DFT-PBEsol predicts that PrFeSiGe (space group Amm2) has a volume per atom of 17.1 Å3/atom.
HSE06+D3 predicts that HgO (space group P3221) (remark: doubtful: two programs disagree under rev-vdW-DF2) has a volume per atom of 17.3 Å3/atom. As measured, HgO (Imm2) has a volume of 16.13 Å³/atom (diffraction).
DFT (r2SCAN) gives BaZn2Bi2 (space group I4/mmm) (+1.5% axial strain in the [110] direction) a volume per atom of 28.4 Å3/atom.
r2SCAN+SOC gives Ti2NiPt (space group Pmm2) (P = 2 GPa) a volume per atom of 14.3 Å3/atom.
SevenNet-l3i5 (machine-learned potential) predicts that Mn3CP (space group Cmcm) (remark: doubtful: it relaxed to a cell whose proportions differ from the given one's by over 8%) has a volume per atom of 10.2 Å3/atom.
PET-OMAD-S (machine-learned potential) gives V5S4 (space group I4/m) (-0.5% axial strain in the [001] direction) a volume per atom of 13.5 Å3/atom. In the lab, unstrained V5S4 (I4/m) shows a volume of 14.47 Å³/atom (diffraction).
r2SCAN+D3(BJ) gives Bi3SbSeTe5 (space group R3m) a volume per atom of 33.3 Å3/atom.
DFT (r2SCAN) predicts that ordered AgAlS1.5Te0.5 (space group C2) (+1.6% axial strain in the [001] direction) has a volume per atom of 23.3 Å3/atom.
Stillinger-Weber (force field) predicts that Hg7Se6Te (space group R3m) (P = 1.5 GPa) has a volume per atom of 28.1 Å3/atom.
DFT (r2SCAN) gives MoAs (space group P63/mmc) a volume per atom of 16.2 Å3/atom.
MACE-MPA-0 (machine-learned potential) predicts that BeZnSeTe (space group Pmm2) (ε_biax = -3% in the (010) plane) has a volume per atom of 22.3 Å3/atom.
DFT-PBEsol predicts that InAl5P3Sb3 (space group P3m1) (ε_biax = +0.8% in the (0001) plane) has a volume per atom of 25.7 Å3/atom.
r2SCAN+D3(BJ) predicts that VMoS3Se (space group P3m1) has a volume per atom of 18.3 Å3/atom.
hybrid DFT (HSE06) predicts that Ti3VCrN5 (space group R3m) (ε_biax = +2% in the (0001) plane) (remark: doubtful) has a volume per atom of 9.5 Å3/atom.
DFT (r2SCAN) gives Rb2SrCdP2 (space group P-4m2) a volume per atom of 31.6 Å3/atom.
DFT (r2SCAN) predicts that Ni2Al3 (space group I4/mmm) has a volume per atom of 12.4 Å3/atom.
PET-OMat-S (machine-learned potential) predicts that Sn2BiSbSe2S3 (space group Cm) has a volume per atom of 28.3 Å3/atom.
PET-OMat-S (machine-learned potential) gives LiSeAsS (space group Cm) (ε_biax = +0.5% in the (100) plane) a volume per atom of 21.1 Å3/atom.
DFT-PBEsol predicts that PdFe5B2 (space group Immm) (ferromagnetic order) has a volume per atom of 10.2 Å3/atom.
hybrid DFT (HSE06) predicts that V11Ir (space group Immm) has a volume per atom of 13.0 Å3/atom.
BEEF-vdW gives AgAu3Pb (space group C2/c) (remark: doubtful: it relaxed to a cell whose proportions differ from the given one's by over 8%) a volume per atom of 21.2 Å3/atom.
DFT-PBEsol predicts that ordered InP0.2Sb0.8 (space group Cmmm) has a volume per atom of 25.8 Å3/atom.
DFT-PBEsol predicts that NaBiTi2O6 (space group R3) (-2.4% biaxial strain in the (0001) plane) has a volume per atom of 11.2 Å3/atom.
MACE-MPA-0+D3(BJ) (machine-learned potential) predicts that HfSn2S4Se2 (space group P-3m1) has a volume per atom of 23.1 Å3/atom.